When trigonal Hg3B2F12 (P-3c1, no. 165) is calculated with HSE06+D3, the calculated electronic band gap is 3.57 eV.
When Sb3TeBr7 (P3m1) is calculated with HSE06, the calculated electronic band gap is 2.26 eV.
We ran PBEsol on rhombohedral Zr2ScNaN4 (R-3m, no. 166) and found that its calculated electronic band gap is 1.30 eV.
We ran HSE06 on Ba2BiAlS5 (Pnma) and found that its calculated electronic band gap is 3.33 eV.
When Pm31MgN31S (I4mm) is calculated with HSE06 (remark: 4f levels left out), the calculated electronic band gap is 0.80 eV.
In the lab, Bi2MgO6 (trirutile, P42/mnm) shows a band gap of 1.66 eV (powder, UV-Vis diffuse reflectance). When trigonal magnesium bismuthate (Bi2MgO6) (P321, no. 150) is calculated with HSE06, the calculated electronic band gap is 1.75 eV.
We ran HSE06 on orthorhombic ordered Ba0.5Sr0.5I2 (P2_12_12_1, no. 19) and found that its calculated electronic band gap is 4.83 eV.
We ran HSE06 on CsKGa2O(BO3)2 (C2221) and found that its calculated electronic band gap is 5.31 eV.